First-principles data

[HSE06] V₄O₇ [P1̄, No. 2] (remark: without scattering by spins): lattice thermal conductivity along a at 300 K by the Boltzmann equation in HSE06 = 11.60 W/(m K), lattice thermal conductivity along b at 300 K by the Boltzmann equation in HSE06 = 11.67 W/(m K), lattice thermal conductivity along c at 300 K by the Boltzmann equation in HSE06 = 12.21 W/(m K), mean lattice thermal conductivity with one isotope of each element at 300 K by the Boltzmann equation in HSE06 = 12.06 W/(m K), lattice thermal conductivity in its best direction at 300 K by the Boltzmann equation in HSE06 = 13.84 W/(m K)
[HSE06] BaMnTeO₆ [P312, No. 149] (remark: without scattering by spins): lattice thermal conductivity along a at 300 K by the Boltzmann equation in HSE06 = 10.04 W/(m K), lattice thermal conductivity along b at 300 K by the Boltzmann equation in HSE06 = 10.04 W/(m K), lattice thermal conductivity along c at 300 K by the Boltzmann equation in HSE06 = 4.40 W/(m K), mean lattice thermal conductivity with one isotope of each element at 300 K by the Boltzmann equation in HSE06 = 8.26 W/(m K), lattice thermal conductivity in its best direction at 300 K by the Boltzmann equation in HSE06 = 10.04 W/(m K)
[HSE06] double perovskite Ca₃WO₆: lattice thermal conductivity along a at 300 K by the Boltzmann equation in HSE06 = 2.22 W/(m K), lattice thermal conductivity along b at 300 K by the Boltzmann equation in HSE06 = 2.44 W/(m K), lattice thermal conductivity along c at 300 K by the Boltzmann equation in HSE06 = 2.27 W/(m K), free path beyond which half of the heat is carried at 300 K by the Boltzmann equation in HSE06 = 15.1 nm, mean lattice thermal conductivity with one isotope of each element at 300 K by the Boltzmann equation in HSE06 = 2.34 W/(m K), share of the heat-carrying phonons' scattering that is by four-phonon collisions at 300 K by the Boltzmann equation in HSE06 = 19.9 %
[HSE06+D3] SbSe₂ [C2/m, No. 12]: lattice thermal conductivity along a at 300 K by the Boltzmann equation in HSE06 = 1.19 W/(m K), lattice thermal conductivity along b at 300 K by the Boltzmann equation in HSE06 = 2.38 W/(m K), lattice thermal conductivity along c at 300 K by the Boltzmann equation in HSE06 = 0.74 W/(m K), share of the heat-carrying phonons' scattering that is by four-phonon collisions at 300 K by the Boltzmann equation in HSE06 = 13.0 %, lattice thermal conductivity in its best direction at 300 K by the Boltzmann equation in HSE06 = 2.38 W/(m K), free path beyond which half of the heat is carried at 300 K by the Boltzmann equation in HSE06 = 11.4 nm
[HSE06] thortveitite-type Y₂Si₂O₇: lattice thermal conductivity along a at 300 K by the Boltzmann equation in HSE06 = 11.57 W/(m K), lattice thermal conductivity along b at 300 K by the Boltzmann equation in HSE06 = 7.36 W/(m K), lattice thermal conductivity along c at 300 K by the Boltzmann equation in HSE06 = 9.15 W/(m K), free path beyond which half of the heat is carried at 300 K by the Boltzmann equation in HSE06 = 52.4 nm, mean lattice thermal conductivity with one isotope of each element at 300 K by the Boltzmann equation in HSE06 = 9.37 W/(m K), share of the heat-carrying phonons' scattering that is by four-phonon collisions at 300 K by the Boltzmann equation in HSE06 = 13.0 % [experiment: thermal conductivity 6.3 W/(m K) (polycrystal, 295 K, steady-state thermoreflectance), thermal conductivity 5.4 W/(m K) (295 K)]
[HSE06] CsLi₆NbO₆ [R3̄m, No. 166]: lattice thermal conductivity along a at 300 K by the Boltzmann equation in HSE06 = 4.98 W/(m K), lattice thermal conductivity along b at 300 K by the Boltzmann equation in HSE06 = 4.98 W/(m K), lattice thermal conductivity along c at 300 K by the Boltzmann equation in HSE06 = 5.16 W/(m K), free path beyond which half of the heat is carried at 300 K by the Boltzmann equation in HSE06 = 35.5 nm, mean lattice thermal conductivity with one isotope of each element at 300 K by the Boltzmann equation in HSE06 = 5.08 W/(m K), share of the heat-carrying phonons' scattering that is by four-phonon collisions at 300 K by the Boltzmann equation in HSE06 = 4.8 %
[HSE06] chalcopyrite ZnSiAs₂: lattice thermal conductivity along a at 300 K by the Boltzmann equation in HSE06 = 21.18 W/(m K), lattice thermal conductivity along b at 300 K by the Boltzmann equation in HSE06 = 21.18 W/(m K), lattice thermal conductivity along c at 300 K by the Boltzmann equation in HSE06 = 20.76 W/(m K), free path beyond which half of the heat is carried at 300 K by the Boltzmann equation in HSE06 = 268.2 nm, mean lattice thermal conductivity with one isotope of each element at 300 K by the Boltzmann equation in HSE06 = 21.84 W/(m K), share of the heat-carrying phonons' scattering that is by four-phonon collisions at 300 K by the Boltzmann equation in HSE06 = 9.3 % [experiment: thermal conductivity 0.14 W/(cm K) (300 K), thermal conductivity 14 W/(m K) (298 K)]
[HSE06] SrSiO3 [P-1]: lattice thermal conductivity along a at 300 K by the Boltzmann equation in HSE06 = 2.06 W/(m K), lattice thermal conductivity along b at 300 K by the Boltzmann equation in HSE06 = 2.16 W/(m K), lattice thermal conductivity along c at 300 K by the Boltzmann equation in HSE06 = 1.99 W/(m K), free path beyond which half of the heat is carried at 300 K by the Boltzmann equation in HSE06 = 29.1 nm, mean lattice thermal conductivity with one isotope of each element at 300 K by the Boltzmann equation in HSE06 = 2.18 W/(m K), share of the heat-carrying phonons' scattering that is by four-phonon collisions at 300 K by the Boltzmann equation in HSE06 = 6.9 %
[HSE06] Mg2GeO4 [Fd-3m]: lattice thermal conductivity along a at 300 K by the Boltzmann equation in HSE06 = 31.18 W/(m K), lattice thermal conductivity along b at 300 K by the Boltzmann equation in HSE06 = 31.18 W/(m K), lattice thermal conductivity along c at 300 K by the Boltzmann equation in HSE06 = 31.18 W/(m K), free path beyond which half of the heat is carried at 300 K by the Boltzmann equation in HSE06 = 110.5 nm, mean lattice thermal conductivity with one isotope of each element at 300 K by the Boltzmann equation in HSE06 = 32.39 W/(m K), share of the heat-carrying phonons' scattering that is by four-phonon collisions at 300 K by the Boltzmann equation in HSE06 = 2.6 %
[HSE06] BIBO (BiB₃O₆): lattice thermal conductivity along a at 300 K by the Boltzmann equation in HSE06 = 6.27 W/(m K), lattice thermal conductivity along b at 300 K by the Boltzmann equation in HSE06 = 3.10 W/(m K), lattice thermal conductivity along c at 300 K by the Boltzmann equation in HSE06 = 2.64 W/(m K), free path beyond which half of the heat is carried at 300 K by the Boltzmann equation in HSE06 = 9.4 nm, mean lattice thermal conductivity with one isotope of each element at 300 K by the Boltzmann equation in HSE06 = 3.76 W/(m K), share of the heat-carrying phonons' scattering that is by four-phonon collisions at 300 K by the Boltzmann equation in HSE06 = 29.7 %
[HSE06] K₂NaAlP₂ [Ibam, No. 72]: lattice thermal conductivity along a at 300 K by the Boltzmann equation in HSE06 = 2.35 W/(m K), lattice thermal conductivity along b at 300 K by the Boltzmann equation in HSE06 = 1.58 W/(m K), lattice thermal conductivity along c at 300 K by the Boltzmann equation in HSE06 = 3.52 W/(m K), free path beyond which half of the heat is carried at 300 K by the Boltzmann equation in HSE06 = 20.5 nm, mean lattice thermal conductivity with one isotope of each element at 300 K by the Boltzmann equation in HSE06 = 2.49 W/(m K), share of the heat-carrying phonons' scattering that is by four-phonon collisions at 300 K by the Boltzmann equation in HSE06 = 8.9 %
[HSE06] AgInGeSe₄ [I4̄, No. 82]: lattice thermal conductivity along a at 300 K by the Boltzmann equation in HSE06 = 2.32 W/(m K), lattice thermal conductivity along b at 300 K by the Boltzmann equation in HSE06 = 2.32 W/(m K), lattice thermal conductivity along c at 300 K by the Boltzmann equation in HSE06 = 2.35 W/(m K), free path beyond which half of the heat is carried at 300 K by the Boltzmann equation in HSE06 = 81.1 nm, mean lattice thermal conductivity with one isotope of each element at 300 K by the Boltzmann equation in HSE06 = 2.34 W/(m K), share of the heat-carrying phonons' scattering that is by four-phonon collisions at 300 K by the Boltzmann equation in HSE06 = 14.7 %
[HSE06] AgCd₂AlS₄ [I4̄2m, No. 121]: lattice thermal conductivity along a at 300 K by the Boltzmann equation in HSE06 = 2.95 W/(m K), lattice thermal conductivity along b at 300 K by the Boltzmann equation in HSE06 = 2.95 W/(m K), lattice thermal conductivity along c at 300 K by the Boltzmann equation in HSE06 = 2.79 W/(m K), free path beyond which half of the heat is carried at 300 K by the Boltzmann equation in HSE06 = 117.1 nm, mean lattice thermal conductivity with one isotope of each element at 300 K by the Boltzmann equation in HSE06 = 2.91 W/(m K), share of the heat-carrying phonons' scattering that is by four-phonon collisions at 300 K by the Boltzmann equation in HSE06 = 24.2 %
[HSE06] CsNiCrF6 [Imma] (remark: without scattering by spins): lattice thermal conductivity along a at 300 K by the Boltzmann equation in HSE06 = 1.55 W/(m K), lattice thermal conductivity along b at 300 K by the Boltzmann equation in HSE06 = 1.65 W/(m K), lattice thermal conductivity along c at 300 K by the Boltzmann equation in HSE06 = 1.29 W/(m K), mean lattice thermal conductivity with one isotope of each element at 300 K by the Boltzmann equation in HSE06 = 1.50 W/(m K), lattice thermal conductivity in its best direction at 300 K by the Boltzmann equation in HSE06 = 1.65 W/(m K)
[HSE06] AgHg₂AlS₄ [I4̄2m, No. 121]: lattice thermal conductivity along a at 300 K by the Boltzmann equation in HSE06 = 0.90 W/(m K), lattice thermal conductivity along b at 300 K by the Boltzmann equation in HSE06 = 0.90 W/(m K), lattice thermal conductivity along c at 300 K by the Boltzmann equation in HSE06 = 0.77 W/(m K), free path beyond which half of the heat is carried at 300 K by the Boltzmann equation in HSE06 = 62.2 nm, mean lattice thermal conductivity with one isotope of each element at 300 K by the Boltzmann equation in HSE06 = 0.86 W/(m K), share of the heat-carrying phonons' scattering that is by four-phonon collisions at 300 K by the Boltzmann equation in HSE06 = 34.2 %
[HSE06] ordered Mg₀.₈Zn₀.₂O [C2/m, No. 12]: lattice thermal conductivity along a at 300 K by the Boltzmann equation in HSE06 = 15.23 W/(m K), lattice thermal conductivity along b at 300 K by the Boltzmann equation in HSE06 = 20.15 W/(m K), lattice thermal conductivity along c at 300 K by the Boltzmann equation in HSE06 = 13.48 W/(m K), free path beyond which half of the heat is carried at 300 K by the Boltzmann equation in HSE06 = 50.1 nm, mean lattice thermal conductivity with one isotope of each element at 300 K by the Boltzmann equation in HSE06 = 16.15 W/(m K), share of the heat-carrying phonons' scattering that is by four-phonon collisions at 300 K by the Boltzmann equation in HSE06 = 9.0 %
[HSE06] La₃Au₃Bi₄ [I4̄3d, No. 220]: lattice thermal conductivity along a at 300 K by the Boltzmann equation in HSE06 = 1.57 W/(m K), lattice thermal conductivity along b at 300 K by the Boltzmann equation in HSE06 = 1.57 W/(m K), lattice thermal conductivity along c at 300 K by the Boltzmann equation in HSE06 = 1.57 W/(m K), free path beyond which half of the heat is carried at 300 K by the Boltzmann equation in HSE06 = 58.0 nm, mean lattice thermal conductivity with one isotope of each element at 300 K by the Boltzmann equation in HSE06 = 1.57 W/(m K), share of the heat-carrying phonons' scattering that is by four-phonon collisions at 300 K by the Boltzmann equation in HSE06 = 4.2 %
[HSE06] B1 CaPo: lattice thermal conductivity along a at 300 K by the Boltzmann equation in HSE06 = 7.53 W/(m K), lattice thermal conductivity along b at 300 K by the Boltzmann equation in HSE06 = 7.53 W/(m K), lattice thermal conductivity along c at 300 K by the Boltzmann equation in HSE06 = 7.53 W/(m K), free path beyond which half of the heat is carried at 300 K by the Boltzmann equation in HSE06 = 55.3 nm, mean lattice thermal conductivity with one isotope of each element at 300 K by the Boltzmann equation in HSE06 = 7.55 W/(m K), share of the heat-carrying phonons' scattering that is by four-phonon collisions at 300 K by the Boltzmann equation in HSE06 = 20.7 %
[HSE06] ZrTiInN [P3̄m1, No. 164] (remark: without scattering by electrons; metallic, and in good metals electrons carry most of the heat; the lattice part leaves out scattering by electrons, so may be too high): lattice thermal conductivity along a at 300 K by the Boltzmann equation in HSE06 = 19.69 W/(m K), lattice thermal conductivity along b at 300 K by the Boltzmann equation in HSE06 = 19.69 W/(m K), lattice thermal conductivity along c at 300 K by the Boltzmann equation in HSE06 = 6.74 W/(m K), mean lattice thermal conductivity with one isotope of each element at 300 K by the Boltzmann equation in HSE06 = 16.59 W/(m K), lattice thermal conductivity in its best direction at 300 K by the Boltzmann equation in HSE06 = 19.69 W/(m K)
[HSE06] LiCa2FeN2 [P42/mnm] (remark: without scattering by spins): lattice thermal conductivity along a at 300 K by the Boltzmann equation in HSE06 = 8.71 W/(m K), lattice thermal conductivity along b at 300 K by the Boltzmann equation in HSE06 = 8.71 W/(m K), lattice thermal conductivity along c at 300 K by the Boltzmann equation in HSE06 = 7.03 W/(m K), mean lattice thermal conductivity with one isotope of each element at 300 K by the Boltzmann equation in HSE06 = 8.35 W/(m K), lattice thermal conductivity in its best direction at 300 K by the Boltzmann equation in HSE06 = 8.71 W/(m K)
[HSE06] wurtzite-derived Zn₃MoN₄: lattice thermal conductivity along a at 300 K by the Boltzmann equation in HSE06 = 29.17 W/(m K), lattice thermal conductivity along b at 300 K by the Boltzmann equation in HSE06 = 27.84 W/(m K), lattice thermal conductivity along c at 300 K by the Boltzmann equation in HSE06 = 34.08 W/(m K), free path beyond which half of the heat is carried at 300 K by the Boltzmann equation in HSE06 = 240.1 nm, mean lattice thermal conductivity with one isotope of each element at 300 K by the Boltzmann equation in HSE06 = 32.11 W/(m K), share of the heat-carrying phonons' scattering that is by four-phonon collisions at 300 K by the Boltzmann equation in HSE06 = 5.9 %
[HSE06] orthorhombic ZnSiN₂: lattice thermal conductivity along a at 300 K by the Boltzmann equation in HSE06 = 51.24 W/(m K), lattice thermal conductivity along b at 300 K by the Boltzmann equation in HSE06 = 52.09 W/(m K), lattice thermal conductivity along c at 300 K by the Boltzmann equation in HSE06 = 61.07 W/(m K), free path beyond which half of the heat is carried at 300 K by the Boltzmann equation in HSE06 = 693.7 nm, mean lattice thermal conductivity with one isotope of each element at 300 K by the Boltzmann equation in HSE06 = 56.67 W/(m K), share of the heat-carrying phonons' scattering that is by four-phonon collisions at 300 K by the Boltzmann equation in HSE06 = 3.4 %
[HSE06] powellite (CaMoO₄): lattice thermal conductivity along a at 300 K by the Boltzmann equation in HSE06 = 3.01 W/(m K), lattice thermal conductivity along b at 300 K by the Boltzmann equation in HSE06 = 3.01 W/(m K), lattice thermal conductivity along c at 300 K by the Boltzmann equation in HSE06 = 2.68 W/(m K), free path beyond which half of the heat is carried at 300 K by the Boltzmann equation in HSE06 = 9.3 nm, mean lattice thermal conductivity with one isotope of each element at 300 K by the Boltzmann equation in HSE06 = 2.94 W/(m K), share of the heat-carrying phonons' scattering that is by four-phonon collisions at 300 K by the Boltzmann equation in HSE06 = 7.5 % [experiment: thermal conductivity 3.95 W/(m K) (in the basal plane, 295 K, quoted from Flournoy and Brixner 1965), thermal conductivity 3.8 W/(m K) (tetragonal, along c, 300 K)]
[HSE06] Ag2CdSnTe4 [I-42m]: lattice thermal conductivity along a at 300 K by the Boltzmann equation in HSE06 = 1.80 W/(m K), lattice thermal conductivity along b at 300 K by the Boltzmann equation in HSE06 = 1.80 W/(m K), lattice thermal conductivity along c at 300 K by the Boltzmann equation in HSE06 = 1.46 W/(m K), free path beyond which half of the heat is carried at 300 K by the Boltzmann equation in HSE06 = 94.4 nm, mean lattice thermal conductivity with one isotope of each element at 300 K by the Boltzmann equation in HSE06 = 1.69 W/(m K), share of the heat-carrying phonons' scattering that is by four-phonon collisions at 300 K by the Boltzmann equation in HSE06 = 27.1 %
[HSE06] monoclinic Gd₂MoO₆ (remark: without scattering by spins): lattice thermal conductivity along a at 300 K by the Boltzmann equation in HSE06 = 2.08 W/(m K), lattice thermal conductivity along b at 300 K by the Boltzmann equation in HSE06 = 2.00 W/(m K), lattice thermal conductivity along c at 300 K by the Boltzmann equation in HSE06 = 2.66 W/(m K), mean lattice thermal conductivity with one isotope of each element at 300 K by the Boltzmann equation in HSE06 = 2.26 W/(m K), lattice thermal conductivity in its best direction at 300 K by the Boltzmann equation in HSE06 = 2.69 W/(m K)
[HSE06] CaTm2O4 [Fd-3m]: lattice thermal conductivity along a at 300 K by the Boltzmann equation in HSE06 = 14.74 W/(m K), lattice thermal conductivity along b at 300 K by the Boltzmann equation in HSE06 = 14.74 W/(m K), lattice thermal conductivity along c at 300 K by the Boltzmann equation in HSE06 = 14.74 W/(m K), free path beyond which half of the heat is carried at 300 K by the Boltzmann equation in HSE06 = 167.4 nm, mean lattice thermal conductivity with one isotope of each element at 300 K by the Boltzmann equation in HSE06 = 14.76 W/(m K), share of the heat-carrying phonons' scattering that is by four-phonon collisions at 300 K by the Boltzmann equation in HSE06 = 3.4 %
[HSE06] SrZn7O8 [P3m1]: lattice thermal conductivity along a at 300 K by the Boltzmann equation in HSE06 = 9.72 W/(m K), lattice thermal conductivity along b at 300 K by the Boltzmann equation in HSE06 = 9.72 W/(m K), lattice thermal conductivity along c at 300 K by the Boltzmann equation in HSE06 = 9.66 W/(m K), free path beyond which half of the heat is carried at 300 K by the Boltzmann equation in HSE06 = 49.6 nm, mean lattice thermal conductivity with one isotope of each element at 300 K by the Boltzmann equation in HSE06 = 10.08 W/(m K), share of the heat-carrying phonons' scattering that is by four-phonon collisions at 300 K by the Boltzmann equation in HSE06 = 8.0 %
[HSE06] Y₂BeO₄ [Pnma, No. 62]: lattice thermal conductivity along a at 300 K by the Boltzmann equation in HSE06 = 3.58 W/(m K), lattice thermal conductivity along b at 300 K by the Boltzmann equation in HSE06 = 5.24 W/(m K), lattice thermal conductivity along c at 300 K by the Boltzmann equation in HSE06 = 3.64 W/(m K), free path beyond which half of the heat is carried at 300 K by the Boltzmann equation in HSE06 = 28.0 nm, mean lattice thermal conductivity with one isotope of each element at 300 K by the Boltzmann equation in HSE06 = 4.16 W/(m K), share of the heat-carrying phonons' scattering that is by four-phonon collisions at 300 K by the Boltzmann equation in HSE06 = 14.0 %
[HSE06] Mn₅O₈ [C2/m, No. 12] (remark: without scattering by spins): lattice thermal conductivity along a at 300 K by the Boltzmann equation in HSE06 = 10.79 W/(m K), lattice thermal conductivity along b at 300 K by the Boltzmann equation in HSE06 = 15.04 W/(m K), lattice thermal conductivity along c at 300 K by the Boltzmann equation in HSE06 = 16.96 W/(m K), mean lattice thermal conductivity with one isotope of each element at 300 K by the Boltzmann equation in HSE06 = 13.87 W/(m K), lattice thermal conductivity in its best direction at 300 K by the Boltzmann equation in HSE06 = 17.03 W/(m K)
[HSE06] alpha-SmB₃O₆: lattice thermal conductivity along a at 300 K by the Boltzmann equation in HSE06 = 5.03 W/(m K), lattice thermal conductivity along b at 300 K by the Boltzmann equation in HSE06 = 2.02 W/(m K), lattice thermal conductivity along c at 300 K by the Boltzmann equation in HSE06 = 2.41 W/(m K), free path beyond which half of the heat is carried at 300 K by the Boltzmann equation in HSE06 = 4.2 nm, mean lattice thermal conductivity with one isotope of each element at 300 K by the Boltzmann equation in HSE06 = 4.03 W/(m K), share of the heat-carrying phonons' scattering that is by four-phonon collisions at 300 K by the Boltzmann equation in HSE06 = 12.9 %
[HSE06] polar Dion–Jacobson phase CsNdNb₂O₇: lattice thermal conductivity along a at 300 K by the Boltzmann equation in HSE06 = 0.83 W/(m K), lattice thermal conductivity along b at 300 K by the Boltzmann equation in HSE06 = 2.96 W/(m K), lattice thermal conductivity along c at 300 K by the Boltzmann equation in HSE06 = 3.25 W/(m K), free path beyond which half of the heat is carried at 300 K by the Boltzmann equation in HSE06 = 7.8 nm, mean lattice thermal conductivity with one isotope of each element at 300 K by the Boltzmann equation in HSE06 = 2.36 W/(m K), share of the heat-carrying phonons' scattering that is by four-phonon collisions at 300 K by the Boltzmann equation in HSE06 = 13.4 %
[HSE06] LuMoO₄ [C2/c, No. 15] (remark: without scattering by spins): lattice thermal conductivity along a at 300 K by the Boltzmann equation in HSE06 = 5.55 W/(m K), lattice thermal conductivity along b at 300 K by the Boltzmann equation in HSE06 = 4.42 W/(m K), lattice thermal conductivity along c at 300 K by the Boltzmann equation in HSE06 = 5.71 W/(m K), mean lattice thermal conductivity with one isotope of each element at 300 K by the Boltzmann equation in HSE06 = 5.27 W/(m K), lattice thermal conductivity in its best direction at 300 K by the Boltzmann equation in HSE06 = 5.78 W/(m K)